Simulation summary

compound  symmetry  case  method  remark  result  expt.
zinc-blende SiC  -  [110] axis strained uniaxially by +1%  EDIP (force field)  -  total energy per atom referenced to zero strain 1.214 meV/atom; uniaxial normal stress (compression negative) 3.723 GPa  -
diamond (C)  -  external pressure of 3 GPa  DFT-PBE  without LO-TO splitting  highest Γ-point phonon frequency 1302 cm⁻¹  C (diamond, Fd-3m) at ambient pressure: highest zone-centre phonon = 1332 cm⁻¹ (single crystal, T2g, Raman)
Ga$_2$PSb  R-3m  -  DFT-PBEsol  -  electronic DOS in a window of about ±0.2 eV centered on the Fermi energy 0.427 states/eV per atom; mean Fermi speed 9.427 10⁵ m/s; ħω_p (directional average) 7.860 eV; unscreened plasma energy in the basal plane 8.010 eV; Drude plasma frequency for light polarized along c 7.553 eV; orientation-averaged ρλ product 8.814 10⁻¹⁶ Ω m²  -
InAlP$_2$  P-4m2  -  WC  -  calculated minimum vertical band gap 1.644 eV  Al0.5In0.5P (alloy, F-43m): smallest direct gap = 2.61 eV (film, 6e+17 carriers per cm³, p-type cladding layer in laser structure, photoreflectance)
Ta$_3$Au  Pm-3n  in the unit cell of Zr$_3$Au  DFT-r2SCAN  -  ⟨d$_{NN}$⟩ 2.837 angstrom; average distance from the Ta site to its 14 nearest neighbors 3.202 angstrom  -
NaH  Fm-3m  -  DFT-PBEsol  -  effective mass of electrons 0.46 m₀  -
TiWRuC  P-6m2  -  PET-OMAD-S (machine-learned potential)  -  G$_{Hill}$ 93.05 GPa; Young's modulus (Voigt–Reuss–Hill average) 249.6 GPa; stiffness matrix element C11 448.0 GPa; stiffness matrix element C12 156.4 GPa; stiffness matrix element C13 169.8 GPa; stiffness matrix element C33 469.6 GPa  -
AlH3  R-3c  +0.75% biaxial strain in the (0001) plane  DFT-PBEsol  -  G$_{Hill}$ 45.90 GPa; Young's modulus (Voigt–Reuss–Hill average) 95.67 GPa; stiffness matrix element C11 82.16 GPa; stiffness matrix element C12 -11.96 GPa; stiffness matrix element C13 18.31 GPa  -
Cu3AgBr4  Pm-3m  -  DFT-PBEsol  -  G$_{Hill}$ 13.48 GPa; Young's modulus (Voigt–Reuss–Hill average) 37.72 GPa; highest zone-center phonon frequency of the computed cell 180.4 cm⁻¹; ν$_{VRH}$ 0.399; longitudinal wave velocity of the polycrystalline aggregate 3.498 km/s; polycrystalline shear wave velocity 1.435 km/s  -
Au  -  external pressure of 4.5 GPa  DFT-PBEsol  -  length of lattice vector a 4.048 angstrom; D$_{calc}$ 19.73 g/cm^3; ⟨d$_{NN}$⟩ 2.862 angstrom; shortest Au–X distance (X in the first shell) 2.862 angstrom; longest Au bond length in the first coordination shell 2.862 angstrom; ΔV/V -2.338 %  Au (fcc, Fm-3m) at ambient pressure: a = 4.079 Å (298 K, X-ray diffraction); Au (native gold, Fm-3m) at ambient pressure: density = 19.3 g/cm³
C15 ZrMo2  Fd-3m  at 10 GPa  vdW-DF-C09  -  V/N 17.1 Å³/atom  ZrMo2 (Fd-3m) at ambient pressure: volume = 18.15 Å³/atom (diffraction)
IrCuGa2  P4/mmm  -  DFT-PBE  -  electronic DOS in a window of about ±0.2 eV centered on the Fermi energy 0.369 states/eV per atom; mean Fermi speed 4.448 10⁵ m/s  -
Ti$_2$AgAl  I4/mmm  -  DFT (LDA)  -  magnetic moment 0.00 Bohr magnetons per atom  -
SrAlSiH  P3m1  -1.5% (0001) biaxial strain  DFT-r2SCAN  -  V/N 18.7 Å³/atom  -
W2VN3  P-6m2  -  DFT-r2SCAN  -  bulk modulus 378 GPa  -
TaRuAl$_2$  I-4m2  -  DFT-PBE  -  electronic DOS in a window of about ±0.2 eV centered on the Fermi energy 0.451 states/eV per atom; mean Fermi speed 4.392 10⁵ m/s  -
RhCu  P3m1  -  DFT (LDA)  -  V/N 12.3 Å³/atom  -
Mg$_3$Sb$_2$  P-3m1  uniaxial [11-20] strain of -1.5%, laterally clamped  DFT-r2SCAN  without LO-TO splitting  highest Γ-point phonon frequency 255 cm⁻¹  -
rock-salt PbTe  Fm-3m  -  DFT-HSE06  -  calculated bandgap energy 1.10 eV  band gap = 0.32 eV (rock salt, 300 K, earlier experiment)
GaBP$_2$  R3m  +1% (0001) biaxial strain  PBE0@PBE  -  calculated bandgap energy 1.83 eV  -
C15 LaNi2  Fd-3m  -  PET-OMAD-S (machine-learned potential)  without LO-TO splitting  highest Γ-point phonon frequency 231 cm⁻¹  -
W2Ta  P-3m1  -  DFT-PBE  -  electronic DOS in a window of about ±0.2 eV centered on the Fermi energy 0.442 states/eV per atom; ħω_p (directional average) 7.129 eV; unscreened plasma energy in the basal plane 7.104 eV; Drude plasma frequency for light polarized along c 7.179 eV; orientation-averaged ρλ product 8.904 10⁻¹⁶ Ω m²; basal-plane resistivity scaling figure of merit (ρ$_{0λ}$) 8.995 10⁻¹⁶ Ω m²  -
HgZn2S2Te  P3m1  -  DFT-PBEsol  -  ΔH$_f$ -0.41 eV per atom  -
wurtzite ZnSe  P63mc  -  DFT-PBEsol  -  V/N 22.4 Å³/atom  volume = 22.39 Å³/atom (diffraction)